Calculated properties

formula	symmetry	case	functional	remark	result	lab value
Fe3Co4Ga2	P-3m1	-	r2SCAN meta-GGA	doubtful: it includes the strain energy of another functional's geometry	formation energy from the elements -0.21 eV/atom	-
Rb3AuGe4	Pmmn	-	DFT (PBEsol)	-	computed E_gap 0.84 eV	-
alpha′-Ag3In	-	[110] axis strained uniaxially by +1.2%	DFT (PBEsol)	-	V/N 17.7 Å3/atom	unstrained Ag3In (Pm-3m): volume 17.79 Å³/atom (diffraction)
NbV2Si	Ama2	-	DFT (PBEsol)	-	V/N 13.8 Å3/atom	-
monoclinic ordered GeS1.5Se0.5	Pm	-	r2SCAN+D3(BJ)	-	V/N 20.4 Å3/atom	-
orthorhombic dipotassium trisulfide	Cmc2_1	[100] axis strained uniaxially by +1.6%	HSE06 hybrid DFT	-	computed lowest direct band-gap energy E_dir 2.310 eV	-
tetragonal V3Ag2	I4/mmm	-	PET-OMat-S (machine-learned potential)	without LO-TO splitting	ω_max(Γ) 306 cm⁻¹	-
Ba2Fe2OSe2H2	I4/mmm	-	HSE06 hybrid DFT	-	formation energy from the elements -1.24 eV/atom	-
orthorhombic Mg2NiSe4	Imma	-	SCAN	doubtful: it includes the strain energy of another functional's geometry	formation energy from the elements -0.74 eV/atom	-
Cu5Zn4Pb	P4/mmm	-	r2SCAN meta-GGA	-	DOS within ~0.2 eV of E_F 0.272 states/eV per atom	-
cubic aluminium	Ia-3	-	DFT (PBEsol)	-	V/N 23.1 Å3/atom	Al (Fm-3m): volume 16.60 Å³/atom (diffraction)
hexagonal Y3RuPb3Ge2	P-62m	at the lattice parameters of Y3RuGa3Ge2	v2-sregTM	-	computed E_gap 0.00 eV	-
orthorhombic Sr2Mn4PbSi3	Amm2	at the lattice parameters of Sr2Mn4Si3Ge	PBEsol+DMFT	-	highest long-lived on-site d-electron moment in the paramagnetic (PM) phase 1.989 μB; highest instantaneous on-site magnetic moment of the d electrons 2.655 μB	-
tetragonal BaScSiF	P4/nmm	-	DFT (PBEsol)	doubtful	harmonic mean of the directional hole effective masses 0.970 m_0	-
Mn3Pd5	P4/mmm	spins alternating (110) planes	DFT (PBEsol)	-	DOS within ~0.4 eV of E_F 0.494 states/eV per atom; largest single-site spin moment (m_max) 3.645 μB; total energy relative to the ferromagnetically initialized calculation -292.4 meV per Mn atom	Mn3Pd5 (orthorhombic, Cmmm): ordered moment 4.2 μB (powder, for Mn, one of two inequivalent Mn sites, neutron diffraction)
monoclinic Pb2BiNbO6	C2/m	-	DFT (PBEsol)	-	harmonic mean of the directional hole effective masses 0.485 m_0; shear modulus (VRH average) 33.22 GPa; E_VRH 91.48 GPa; VRH Poisson's ratio 0.377; longitudinal wave velocity of the polycrystalline aggregate 4.298 km/s	-
hexagonal ScPd6Sn2	P-62m	-	PET-MAD-S 1.6 (machine-learned potential)	-	lowest ω_opt(Γ) (< 0 if imaginary) 49.79 cm⁻¹	-
orthorhombic ordered Sn0.125Ge0.625Si0.25	Pmm2	-	vdW-DF3-opt2	doubtful: it includes the strain energy of another functional's geometry	formation energy from the elements 0.05 eV/atom	-
monoclinic ScBr2I	C2/m	-1.2% isotropic strain within the (001) plane	r2SCAN+D3(BJ)	-	V/N 32.7 Å3/atom	-
trigonal ordered IrAl0.5In0.5	P-3m1	-	r2SCAN-L	-	DOS within ~0.4 eV of E_F 0.404 states/eV per atom	-
orthorhombic Ge2SnSSe2	Imm2	-	r2SCAN-L	doubtful: it includes the strain energy of another functional's geometry	formation energy from the elements -0.25 eV/atom	-
rhombohedral Zr2Ta3Cr	R-3m	-	r2SCAN meta-GGA	-	V/N 18.9 Å3/atom	-
monoclinic N2Se3O2	C2/c	-	rev-vdW-DF2	-	V/N 18.0 Å3/atom	-
KSrP	P4/nmm	-	DFT-LDA	-	CBM effective mass 0.27 m_0	-